## GaB$_3$P$_4$ (P$\bar{4}$3m, no. 215)
revPBE+D3(BJ) results
volume: 13 Å³/atom

## AlCo$_2$IrTi$_2$ (Amm2, no. 38), -0.75% equibiaxial strain in (100)
DFT-PBEsol results
volume: 13 Å³/atom

## LiBaGaP2 (I-4m2), +2% uniaxial strain along [001]
MACE-MPA-0 (machine-learned potential) results
volume: 22 Å³/atom

## PtHfS$_2$Se$_2$ (P3m1, no. 156), +1% [1$\bar{1}$00] uniaxial strain
PBE+D3(BJ) results
volume: 22 Å³/atom

## ordered Ge$_{1.5}$Sn$_{1.5}$N$_4$ (Imm2, no. 44)
PET-MAD-S 1.6 (machine-learned potential) results
volume: 12 Å³/atom

## MoWSi$_2$C$_4$ (P3m1, no. 156), P3m1 chemical order, 40% hetero-pairs
DFT-PBEsol results
volume: 12 Å³/atom

## ordered NiSi$_{0.25}$Ge$_{0.75}$ (P2$_1$/m, no. 11)
PET-OMat-S (machine-learned potential) results
volume: 13 Å³/atom

## CsCl-type PdLi (Pm$\bar{3}$m, no. 221)
WC results
volume: 13 Å³/atom
measured: volume = 13.19 Å³/atom (diffraction)

## Pt$_2$Sn$_2$S$_7$Se (P3m1, no. 156)
DFT (LDA) results
volume: 19 Å³/atom

## ZrAl$_2$SrO$_6$ (P4/mmm, no. 123), at p = 4 GPa
DFT-r2SCAN results
volume: 10 Å³/atom

## ordered MnS$_{0.5}$Se$_{0.5}$ (R$\bar{3}$m, no. 166), +1.5% equibiaxial strain in (0001)
SevenNet-0 (machine-learned potential) results
volume: 19 Å³/atom

## ordered Cd$_{0.5}$Mg$_{0.5}$S (R3m, no. 160), +0.5% equibiaxial strain in (0001)
SevenNet-0 (machine-learned potential) results
volume: 25 Å³/atom